When a two-dimensional (2D) nanosheet of Si2CO2 [I-4m2] (thickness of 3 layers) is calculated with PBE+D3(BJ), the calculated E_gap is 2.69 eV. We ran GGA-PBE on the ordered Si1.5Ge0.5C (100) surface [I-4m2] (8.2 Å thick film) and found that its average distance from each atom to its closest neighbor is 1.960 Å, its film thickness (nucleus to nucleus) is 8.096 Å and its smallest interatomic separation is 1.815 Å. When the scheelite-type NaO4I (001) surface [I41/a] (14.7 Å thick film) is calculated with GGA-PBE (remark: doubtful: it includes the strain energy of another functional's geometry), the specific surface energy is 0.08 J m-2. We ran PBE+D3(BJ) on a two-dimensional (2D) nanosheet of ordered GaTe0.5Se0.5 [R3m] (1 ML) and found that its harmonic average of the effective mass of holes over crystal directions is 0.191 mₑ. When a tungsten dopant on a niobium site (W_Nb) in Li2NbBiO6 [R3] (1 in every 4 substituted) is calculated with GGA-PBEsol, the lattice parameter along the a axis is 5.365 Å, the cell length c is 14.25 Å, the average of the 6 shortest interatomic distances from the doping site is 1.947 Å and the per-atom volume change ΔV/V_0 is 0.479 %. When a two-dimensional (2D) nanosheet of CrI3 is calculated with HSE, the calculated E_gap is 2.03 eV. When a neutral tellurium-site vacancy (V_Te) (next to 3 Sc) in a sheet of BiSc3Se2Te3S (supercell of 20 atoms) is calculated with DFT-LDA (remark: doubtful), the workfunction is 4.85 eV. When a two-dimensional (2D) nanosheet of CdCl2-type CoCl2 [R-3m] (thickness of 3 layers) is calculated with rVV10, the magnetic moment per atom is 1.00 μB per atom. We ran r2SCAN+rVV10 on an arsenic dopant on a phosphorus site (As_P) (next to 2 Mo and 4 Ta) in ordered TaW0.5Mo0.5P2 [Cm] (12.5% As substitution) and found that its DOS within ~0.4 eV of E_F is 0.397 states/eV per atom. When a (100) film of IrPtSi2 (about 7 Å thick (on the ordered crystal's own axes)) is calculated with DFT-LDA, the lattice parameter along the a axis is 5.409 Å, the b is 6.003 Å, the average distance from each atom to its closest neighbor is 2.339 Å and the thickness between the outermost atoms is 5.239 Å. We ran r²SCAN on the ordered Ba0.5Ca0.5Ga2P2 (11-20) surface [P-3m1] (5.9 Å thick film) (remark: doubtful: it includes the strain energy of another functional's geometry) and found that its specific surface energy is 0.88 J m-2. When a neutral Mg vacancy in MgO [Fm-3m] (32-atom cell, Mg-rich) is calculated with GGA-PBEsol, the formation energy is 8.80 eV. When ordered ZrS0.5Se1.5 [Cm] is calculated with PBE0@PBE, the calculated E_gap is 1.93 eV. When a two-dimensional (2D) nanosheet of ordered Mg0.5Zn0.5Br2 is calculated with revPBE+D3(BJ), the electron affinity (EA) is 3.30 eV. We ran GGA-PBE on a neutral zinc-site vacancy (V_Zn) in Sc2ZnAl [Fm-3m] (supercell of 32 atoms) and found that its DOS within ~0.4 eV of E_F is 0.692 states/eV per atom. When CdCl2 [P-4m2] is calculated with HSE06@PBE, the calculated E_gap is 4.25 eV. In experiments on CdCl2 (R-3m), the band gap is 6.4 eV (single crystal, near-normal-incidence reflectance). We ran GGA-PBE on ZB InAs and found that its cell volume per atom is 30.0 A^3/atom. Measurements on InAs (F-43m) find a volume of 27.79 Å³/atom (diffraction). When ordered In0.5Sc0.25Al0.25N [Cm] is calculated with GGA-PBE, the calculated E_gap is 1.14 eV. When the monoclinic HfO2 (001) surface (10.5 Å thick film) is calculated with GGA-PBE, the calculated E_gap is 4.29 eV. In experiments on bulk HfO2 (monoclinic, P21/c), the band gap is 5.7 eV. When KRbH2 [P4/mmm] is calculated with GGA-PBEsol, the Γ-point frequency of the computational cell's topmost phonon branch is 636.0 cm⁻¹ and the energy of mixing ΔE_mix (reference states: RbH and KH, both in space group Fm-3m) is 8.121 meV/atom. We ran DFT-LDA on the (001) surface of SiGe [Pmma] (16.5 Å film, hydrogen-capped) and found that its E_vac − E_VBM is 4.68 eV. When Sn [I4/mmm] is calculated with GGA-PBEsol, the c44 is 14.75 GPa. We ran GGA-PBEsol on a neutral Ni vacancy in CuNi2O4 [Fd-3m] (28-atom cell) and found that its DOS within ~0.4 eV of E_F is 0.642 states/eV per atom and its maximum site-projected spin moment is 0.122 Bohr magnetons. We ran GGA-PBE on a zinc dopant on a gallium site (Zn_Ga) in ordered In0.5Ga0.5As [P3m1] (-1.5% biaxial strain in the (0001) plane, 1/9 doping) (remark: doubtful) and found that its ΔE_sub is 0.50 eV.